Calculated properties

TlScLi2S2Se2 (P1), -0.75% uniaxial strain along [010] / HSE06 (remark: without LO-TO splitting) / highest phonon wavenumber at q = 0 (without LO–TO splitting) 351 cm-1
PdTeO4 (C2/c) / HSE06 / theoretical smallest direct gap 2.182 eV
K6O2S (P-31m) / mBJ / electron effective mass 0.61 mₑ
YNaAs2O7 (C2), +2% uniaxial strain along [100], other dimensions held / r²SCAN (remark: without LO-TO splitting) / highest phonon wavenumber at q = 0 (without LO–TO splitting) 910 cm-1
Ti2SbP (P63/mmc) / PBEsol / e-ph resistivity at 300 K (I ∥ ab) 31.06 μΩ cm / e-ph resistivity at 300 K (I ∥ c) 23.90 μΩ cm / electron-phonon mass enhancement parameter λ 0.123 / electronic mean free path ℓ at 300 K 13.16 nm
CdHg2Zn2Se5 (R3m) / Stillinger-Weber (force field) / lowest zone-center optical phonon frequency (negative if imaginary) 27.94 cm-1
ZnFe2Y (R3m) / r²SCAN / magnetic moment 1.01 μ_B/atom
Cu3TiSc2 (Cmmm), on the lattice of Sc2TiPd3 / HSE06 / magnetic moment 0.34 μ_B/atom
Cu2IrAg (Pmmm) / r²SCAN / room-temperature resistivity 18.5 μΩ cm
Rb4HCl3 (Pm-3m) / PBEsol / theoretical energy gap 3.19 eV
InAgAu2 (P4/mmm) / PBEsol (remark: without LO-TO splitting) / highest phonon wavenumber at q = 0 (without LO–TO splitting) 162 cm-1
WSTe (C2/m) / rVV10 / lowest zone-center optical phonon frequency (negative if imaginary) -176.3 cm-1
Na2ScBO4 (I-4) / HSE06 / theoretical energy gap 5.67 eV
V2SrBaO7 (C2) / rev-vdW-DF2 (remark: doubtful: the cell and its end members may not have kept one structure) / formation energy referenced to the C2/m phases of Sr2V2O7 and Ba2V2O7 -1.287 meV per atom
MoRh2Al (P4/mmm) / PBEsol (remark: without LO-TO splitting) / highest phonon wavenumber at q = 0 (without LO–TO splitting) 348 cm-1
Pd2Pt3 (P-3m1) / SevenNet-l3i5 (machine-learned potential) / bulk modulus B0 197 GPa
LiSb3O4I2 (Amm2) / r²SCAN / electron effective mass 0.41 mₑ
Bi4S3O4 (Amm2) / SevenNet-l3i5 (machine-learned potential) / E_f -0.87 eV atom⁻¹
ZnCdSSe (P3m1), -2.4% biaxial strain in the (0001) plane / HSE06 / theoretical energy gap 2.14 eV; vs experiment: Cd0.5Zn0.5S0.5Se0.5 (wurtzite, P63mc): band gap 2.45 eV (film, 300 K, optical transmission)
AlAuSeS (P2) / HSE06 / volume per atom 20.4 Å³ per atom
Cs2CdSe2 (Ibam) / r2SCAN+D3(BJ)-ATM / volume per atom 38.3 Å³ per atom
La2Au3Cu (Pmm2) / r²SCAN / N(E) within ~0.2 eV of EF 0.672 states/eV per atom / ħω_p (directional average) 4.667 eV / product of resistivity and electron mean free path, averaged over directions 13.42 10⁻¹⁶ Ω m²
CaPdAg (Imma) / r²SCAN / N(E) within ~0.2 eV of EF 0.316 states/eV per atom / ħω_p (directional average) 4.771 eV / product of resistivity and electron mean free path, averaged over directions 16.81 10⁻¹⁶ Ω m²
Al2GaScN4 (R3m), +1.5% biaxial strain in the (0001) plane / PBEsol / theoretical smallest direct gap 2.605 eV